With PET-MAD-S 1.6+D3(BJ) (machine-learned potential), we obtain for Ba4SbTe2F [I4/mmm] a G_Hill of 19.81 GPa, a VRH-averaged elastic modulus E of 48.17 GPa, a C11 of 79.08 GPa, a C12 of 8.07 GPa, a C13 of 6.98 GPa and a C33 of 55.55 GPa. Calculations on Y2Pt3PdAl2 [P3m1] with HSE06 hybrid DFT yield a calculated band gap E_g of 0.00 eV. With r2SCAN meta-GGA, we obtain for Sn3Ge2C7 [P3m1, trigonal] a mean density of states in a window of roughly ±0.4 eV centred on E_F of 0.052 states/eV per atom. Calculations on Cu7Au [P-6m2, hexagonal] with GFN1-xTB (tight binding) yield a C44 of 17.78 GPa, a Poisson's ratio from the Hill-averaged bulk and shear moduli of 0.385, a v_L (polycrystal) of 3.429 km s⁻¹, a polycrystalline shear wave velocity of 1.481 km s⁻¹ and a Θ_D (elastic) of 204.0 K. With MGGAC, we obtain for quartz-type germanium dioxide (uniaxial strain ∥ [0001]: -1%) a conduction-band effective mass of 0.42 m₀. Calculations on C3H12AlN [R3m, rhombohedral] (at the lattice parameters of C3H12GaN) with rVV10 yield a mean NN distance of 1.241 Å and a mean bond length between the Al site and its 3 nearest neighbours of 1.607 Å. With HSE06 hybrid DFT, we obtain for Mg2STe [P-4m2] a volume of 27.7 Å^3/atom. Calculations on NiGeO3 [R32, rhombohedral] with rigid-ion Morse (force field) yield a C44 of 92.20 GPa, a Poisson's ratio from the Hill-averaged bulk and shear moduli of 0.290, a v_L (polycrystal) of 7.482 km s⁻¹, a polycrystalline shear wave velocity of 4.067 km s⁻¹ and a Θ_D (elastic) of 634.4 K. Calculations on VRh [Pmma, orthorhombic] (at the lattice parameters of TaRh) with optB88-vdW yield a mean density of states in a window of roughly ±0.4 eV centred on E_F of 1.421 states/eV per atom. With PET-OMat-S (machine-learned potential), we obtain for W2RuCo5 [Amm2, orthorhombic] a lowest ω_opt(Γ) (< 0 if imaginary) of 102.4 cm⁻¹. With DFT (PBEsol), we obtain for Sc3IrO6 [R-3] a directionally averaged hole effective mass (harmonic mean) of 2.317 m₀. Calculations on RuCuZn2 [Fm-3m, cubic] with PET-OMAD-S (machine-learned potential) yield a formation energy of -0.03 eV per atom. With vdW-DF2, we obtain for BaPtCdGa2 [I-4m2] (remark: doubtful: it relaxed to a cell whose proportions differ from the given one's by over 8%) a volume of 26.6 Å^3/atom. Calculations on hexagonal close-packed titanium (+1% biaxial strain parallel to (11-20)) with r2SCAN-L yield a mean density of states in a window of roughly ±0.2 eV centred on E_F of 1.083 states/eV per atom, a Fermi velocity averaged over the Fermi surface of 2.651 10⁵ m/s, a strain-induced change in total energy of 1.423 meV/atom and a mean in-plane stress σ_∥ (positive = tensile) of 1.905 GPa. Calculations on SrRuO3 (SRO) [P21/m, monoclinic] with r2SCAN meta-GGA yield a formation energy of -1.95 eV per atom. Calculations on Ba2Sr4N3H3 [C2/m, monoclinic] (+0.5% biaxial strain parallel to (010)) with HSE03 yield a calculated lowest direct band-gap energy E_dir of 2.415 eV, a strain-induced change in total energy of 0.248 meV/atom and a mean in-plane stress σ_∥ (positive = tensile) of 0.384 GPa. Calculations on Pb3GeS3Se [R3m, rhombohedral] with r2SCAN meta-GGA yield a directionally averaged hole effective mass (harmonic mean) of 0.151 m₀. With PBEsol+DMFT, we obtain for Cr5AlSi4 [P4/mmm, tetragonal] a largest persistent d-electron local moment in the paramagnet of 2.042 Bohr magnetons and a maximum equal-time d-shell moment of 2.707 Bohr magnetons. With DFT (PBEsol), we obtain for Cr3C2 [Cmcm] (+2% biaxial strain in the (001) plane) a volume of 8.9 Å^3/atom. Experiment gives unstrained Cr3C2 (Pnma) a volume of 9.02 Å³/atom (diffraction). With MACE-MPA-0 (machine-learned potential), we obtain for AsSb [P21/m, monoclinic] (remark: doubtful: it includes the strain energy of another functional's geometry) a formation energy of 0.04 eV per atom. Calculations on MgHgPb2As4 [I-4, tetragonal] (-0.5% biaxial strain parallel to (001)) with TPSSh yield a calculated band gap E_g of 0.00 eV. Calculations on LuVPO [Pmma] (+2% biaxial strain in the (100) plane) with HSE06 hybrid DFT yield a calculated band gap E_g of 1.21 eV. With r2SCAN meta-GGA, we obtain for V2WC2 [Cmc21, orthorhombic] a calculated band gap E_g of 0.00 eV. Calculations on Rh8Au [I4/mmm] with GFN1-xTB (tight binding) (remark: without LO-TO splitting) yield a maximum zone-center phonon frequency (no LO-TO splitting) of 167 cm⁻¹.